DFT results

Formula, Space group, System, lab value, Functional, Calculated Eg^dir [eV]
K2Li2HfSe4, C2/m, -, -, N12-SX, 1.961
ZnGePAs, Cc, -, -, HSE06, 1.627
Ba₂ZnNAs, P2₁/m, "(010) face, d_slab = 6.2 Å", -, HSE06, 0.849
Sr₂NH, R3̄m, -, -, HSE06, 2.719
GeBi₂Se₄, R3̄m, "sheet, 1L", -, r²SCAN, 1.320
ZrAuIn, F4̄3m, -, -, HSE06, 0.902
SrCaGe, F4̄3m, "(110) face, d_slab = 13.0 Å", -, TASK, 1.025
PoHgSe₂, C2/m, "sheet, 1L", -, rVV10, 1.539
Sr₃SiO, Pnma, "(001) face, d_slab = 10.6 Å", "bulk Sr3SiO (Pnma): band gap = 0.84 eV (powder, diffuse reflectance)", HSE06, 0.457
Ba₄PoI₄, C2/m, "(110) face, d_slab = 9.2 Å", -, HSE06, 0.323
Tl2HgSiSe4, I-42m, -, -, HSE06, 1.467
CsInBr₂, C2/c, "(001) face, d_slab = 16.7 Å", -, PBEsol, 2.207